Calculations on orthorhombic Mn₂S₄Sn (space group Cmmm) with PBEsol yield a net magnetization of 0.0 μ_B/atom.
With B3LYP, we obtain for ilmenite-type NiO₃Ti (uniaxial [0001] strain of -1.5%) (remark: not the ground state) a net magnetization of 0.4 μ_B/atom. When unstrained NiO3Ti (R-3) is measured, the saturation moment per atom is 0.446 μB (in a saturating field, 1.5 K, pulsed-field magnetisation).
With HISS, we obtain for Rh2CoAl3 (space group P4/mmm) a net magnetization of 0.2 μ_B/atom.
Calculations on trigonal HgMnSeTe (space group P3m1) with HISS (remark: not the ground state) yield a net magnetization of 1.2 μ_B/atom.
With PBEsol+SOC, we obtain for D019 Mn₃Sn a net magnetization of 2.4 μ_B/atom.
With PBEsol, we obtain for FeNi2HgN (space group P4/mmm) a net magnetization of 0.4 μ_B/atom.
With LDA, we obtain for KRuO3 (space group P21/m) a net magnetization of 0.0 μ_B/atom.
Calculations on Ru2Ni2GeSi (space group P4mm) (on the lattice of Pt2Ni2GeSi) with PBEsol yield a net magnetization of 0.3 μ_B/atom.
Calculations on TiV2S4Se2 (space group P-3m1) with rVV10 yield a net magnetization of 0.2 μ_B/atom.
Calculations on monoclinic Co₂LaRu (space group C2/m) with HSE06 yield a net magnetization of 1.0 μ_B/atom.
With LDA, we obtain for cubic Co₄Fe₃Mn (space group Im3̄m) a net magnetization of 2.3 μ_B/atom.
With PBEsol+SOC, we obtain for EuIr2Ge2 (space group I4/mmm) a net magnetization of 1.4 μ_B/atom.
Calculations on cubic AlCoFeV (space group F4̄3m) with r²SCAN yield a net magnetization of 0.2 μ_B/atom.
Calculations on cubic AuFe₄Zr (space group F4̄3m) (under biaxial strain of -1.5% in the (001) plane) with HISS yield a net magnetization of 1.8 μ_B/atom.
With MS0, we obtain for tetragonal AgTbTe₂ (space group P4̄2₁m) a net magnetization of 0.0 μ_B/atom.
With HISS, we obtain for tetragonal Co₄GeMn₃ (space group I4/mmm) (under biaxial strain of +1.6% in the (100) plane) a net magnetization of 2.5 μ_B/atom.